First-principles data

compound; symmetry; system; functional; remark; result; lab value
CrBr3; -; free-standing 2D crystal, biaxial strain ε_∥ = +1.5%; optB86b-vdW; -; "largest on-site spin moment 2.972 μ_B; strain-induced change in total energy 1.944 meV per atom; mean normal membrane stress (tension positive) 0.627 N/m"; -
Ti2Mn2FeO8; Cmce; -; PBE+U; -; largest on-site spin moment 4.300 μ_B; -
Cr2Te3; R-3; -; PBEsol; -; largest on-site spin moment 2.744 μ_B; Cr2Te3 (P-31c): ordered moment 2.78 μB (for Cr, the largest of three Cr sites, by neutron scattering, on a single crystal)
MoIrSe4; -; free-standing 2D crystal; PBEsol; -; largest on-site spin moment 0.835 μ_B; -
AgCrS2; R3m; -1% uniaxial strain along [0001]; PBE; -; "largest on-site spin moment 2.720 μ_B; strain-induced change in total energy 0.724 meV per atom; applied uniaxial stress (σ > 0 for tension) -1.172 GPa"; unstrained AgCrS2 (R3m): ordered moment 2.66 μB (for Cr, 1.5 K, neutron powder diffraction)
Ni16Ta6Si7 G phase; -; -; PBE; -; largest on-site spin moment 0.000 μ_B; -
CrVO4-type VFeO4; -; cell parameters taken from FePO4; PBE; -; largest on-site spin moment 3.687 μ_B; unstrained VFeO4 (P-1): ordered moment 4.51 μB (for Fe, the largest of three sites, along the ellipse's major axis, at 2 K, by neutron diffraction)
Mn4PbBa3O12; P-3m1; -; PBEsol+U; not the ground state; largest on-site spin moment 2.888 μ_B; -
RuTiBa2O6; P4/mmm; ε_biax = -0.5% in the (001) plane; PBE; doubtful; largest on-site spin moment 0.392 μ_B; -
NaV6O15; Cm; -; PBE+U; -; largest on-site spin moment 0.580 μ_B; -
CrKSe2; R-3m; -; LDA; -; largest on-site spin moment 2.916 μ_B; -
NaMnO2; P-1; -; WC; -; largest on-site spin moment 3.036 μ_B; ordered moment 2.92 μB (for Mn, neutron powder diffraction)
V2Sn2S7Se; P3m1; -; LDA; -; largest on-site spin moment 1.079 μ_B; -
VNiF5; C2/c; -; PBE+U; -; largest on-site spin moment 1.920 μ_B; -
Mn2Ti6BC4; R-3m; -; PBE; -; largest on-site spin moment 2.550 μ_B; -
Ca2Mn2N; P4/mmm; +1% biaxial strain in the (001) plane; PBEsol; doubtful: differences from other cells or methods may come from unequal k-meshes, smearings or other settings; largest on-site spin moment 3.881 μ_B; -
FeVBa2O5; Cc; -; r²SCAN; -; largest on-site spin moment 3.760 μ_B; -
ZrV3O8; P-4m2; -; PBE; doubtful; largest on-site spin moment 1.107 μ_B; -
monoclinic CrKF3; -; ε_biax = -2.4% in the (001) plane; PBE; -; "largest on-site spin moment 3.715 μ_B; strain-induced change in total energy 5.557 meV per atom; direction-averaged in-plane stress σ_ip (positive for tension) -2.295 GPa"; unstrained CrKF3 (monoclinic perovskite (I112/m), C2/m): ordered moment 3.34 μB (for Cr, 10 K, neutron powder diffraction)
V2MnNiO7; C2; -; HSE06; -; largest on-site spin moment 4.415 μ_B; -
MnPS3; -; sheet; r²SCAN; not the ground state; largest on-site spin moment 4.330 μ_B; -
Sb4FeAl7O18; P2; -; PBE+U; -; largest on-site spin moment 4.300 μ_B; -
LiNi6Ag2F18; P321; -; PBE+U; -; largest on-site spin moment 1.840 μ_B; -
CdMnTe2; Cm; -; PBE; -; largest on-site spin moment 4.152 μ_B; -